Formula, Symmetry, lab value, Theory, Result
MoNiIrSi2, "Pbcm, No. 57", -, "the learned potential PET-OMATPES, at its own relaxed structure and not DFT's", "volume in a learned potential, at its own relaxed structure 13.21 Å³ per atom; formation energy in a learned potential, at its own relaxed structures -0.450 eV per atom; energy above rivals in a learned potential, at its own relaxed structures 132 meV per atom"
CeTiGe3, "Pbcm, No. 57", -, "the learned potential PET-OMATPES, at its own relaxed structure and not DFT's", "volume in a learned potential, at its own relaxed structure 20.64 Å³ per atom; formation energy in a learned potential, at its own relaxed structures -0.517 eV per atom; energy above rivals in a learned potential, at its own relaxed structures 213 meV per atom"
WGa, "P42/mmc, No. 131", -, "the learned potential PET-MAD, at its own relaxed structure and not DFT's", "volume in a learned potential, at its own relaxed structure 15.15 Å³ per atom; formation energy in a learned potential, at its own relaxed structures 0.306 eV per atom; energy above rivals in a learned potential, at its own relaxed structures 336 meV per atom"
Mg4TaN4, I-4, -, "the learned potential PET-MAD, at its own relaxed structure and not DFT's", "volume in a learned potential, at its own relaxed structure 14.94 Å³ per atom; formation energy in a learned potential, at its own relaxed structures -0.953 eV per atom; energy above rivals in a learned potential, at its own relaxed structures 196 meV per atom"
MoIrAl3, P4/nmm, -, "the learned potential PET-MAD, at its own relaxed structure and not DFT's", "volume in a learned potential, at its own relaxed structure 16.20 Å³ per atom; formation energy in a learned potential, at its own relaxed structures -0.482 eV per atom; energy above rivals in a learned potential, at its own relaxed structures 169 meV per atom"
Be2GeO4, I-42d, -, "the learned potential PET-MAD, at its own relaxed structure and not DFT's", "volume in a learned potential, at its own relaxed structure 8.65 Å³ per atom; formation energy in a learned potential, at its own relaxed structures -2.445 eV per atom; energy above rivals in a learned potential, at its own relaxed structures 58 meV per atom"
Th5C6, P4/mmm, -, "the learned potential PET-MAD, at its own relaxed structure and not DFT's", "volume in a learned potential, at its own relaxed structure 17.21 Å³ per atom; formation energy in a learned potential, at its own relaxed structures -0.421 eV per atom; energy above rivals in a learned potential, at its own relaxed structures 55 meV per atom"
La2PdSiO6, "P-1, No. 2", -, "the learned potential PET-MAD, at its own relaxed structure and not DFT's", "volume in a learned potential, at its own relaxed structure 15.81 Å³ per atom; formation energy in a learned potential, at its own relaxed structures -2.827 eV per atom; energy above rivals in a learned potential, at its own relaxed structures 180 meV per atom"
MnSi2, P4/mmm, -, "the learned potential PET-OMATPES, at its own relaxed structure and not DFT's", "volume in a learned potential, at its own relaxed structure 12.69 Å³ per atom; formation energy in a learned potential, at its own relaxed structures -0.228 eV per atom; energy above rivals in a learned potential, at its own relaxed structures 31 meV per atom"
Sc2C3, I4/mmm, -, "the learned potential PET-MAD, at its own relaxed structure and not DFT's", "volume in a learned potential, at its own relaxed structure 11.38 Å³ per atom; formation energy in a learned potential, at its own relaxed structures -0.469 eV per atom; energy above rivals in a learned potential, at its own relaxed structures 57 meV per atom"
Ge5C2F2, "P-1, No. 2", -, "the learned potential PET-MAD, at its own relaxed structure and not DFT's", "volume in a learned potential, at its own relaxed structure 19.19 Å³ per atom; formation energy in a learned potential, at its own relaxed structures -0.672 eV per atom; energy above rivals in a learned potential, at its own relaxed structures 59 meV per atom"
Y2Se3, "Immm, No. 71", -, "the learned potential PET-MAD, at its own relaxed structure and not DFT's", "volume in a learned potential, at its own relaxed structure 29.37 Å³ per atom; formation energy in a learned potential, at its own relaxed structures -2.196 eV per atom; energy above rivals in a learned potential, at its own relaxed structures 15 meV per atom"
Ag2Al, "I4/mmm, No. 139", -, "the learned potential PET-MAD, at its own relaxed structure and not DFT's", "volume in a learned potential, at its own relaxed structure 16.34 Å³ per atom; formation energy in a learned potential, at its own relaxed structures -0.037 eV per atom; energy above rivals in a learned potential, at its own relaxed structures 6 meV per atom"
Hf3Mn3Sn5, "P63/mmc, No. 194", -, "the learned potential PET-OMATPES, at its own relaxed structure and not DFT's", "volume in a learned potential, at its own relaxed structure 20.01 Å³ per atom; formation energy in a learned potential, at its own relaxed structures -0.244 eV per atom; energy above rivals in a learned potential, at its own relaxed structures 34 meV per atom"
VTeF, "Pmmn, No. 59", -, "the learned potential PET-OMat, at its own relaxed structure and not DFT's", "volume in a learned potential, at its own relaxed structure 23.21 Å³ per atom"
kappa-Ga2O3, "Pna21, No. 33", "Ga2O3 (C2/m): volume = 10.44 Å³/atom (273 K, diffraction); Ga2O3 (β, C2/m): formation enthalpy = -260.3 kcal/mol (298 K)", "the learned potential PET-MAD, at its own relaxed structure and not DFT's", "volume in a learned potential, at its own relaxed structure 10.16 Å³ per atom; formation energy in a learned potential, at its own relaxed structures -2.076 eV per atom; energy above rivals in a learned potential, at its own relaxed structures 16 meV per atom"